DFT results

Ag₃Ga₅ in Amm2 | PBE (remark: doubtful: it includes the strain energy of another functional's geometry) | formation energy from the elements: 0.0 eV atom⁻¹
Cu2InAlO4 in P2/m | PBEsol | shortest Al nearest-neighbour distance: 1.900 Å | longest Al–neighbour distance in the first coordination sphere: 1.980 Å
InScN2 in P3m1 | r2SCAN+rVV10 | conduction-band effective mass: 0.60 m_0
BaTi₂SnO₆ in P4/mmm | PBEsol | mean atomic volume: 12 A^3/atom
ZrBeSi in P63/mmc | WC | mean atomic volume: 14 A^3/atom
LaYAl₂O₆ in I4̄2m, +1.6% uniaxial strain along [100] | PBEsol | computed energy gap: 3.7 eV
cubic lanthanum aluminate, -1.2% biaxial strain in the (111) plane | HSE06@PBE | computed Eg (direct): 5.298 eV [experimental value: unstrained LaAlO3 (R-3c): band gap = 5.6 eV (single crystal, optical measurement)]
SnSSe in P3̄m1, at 2 GPa | rev-vdW-DF2 | mean atomic volume: 23 A^3/atom